First-principles data

## Co2Ni4PdPt in Pmmm, -1% uniaxial strain along [100]
MS-PBEl results
remark: doubtful: the cells may be in different spin or electronic states, so their differences needn't come from the stated change
magnetization M: 0.94 μB per atom

## chalcopyrite CdGeAs2 in I-42d
DFT-HSE06 results
computed bandgap: 0.52 eV
experimental value: band gap = 0.53 eV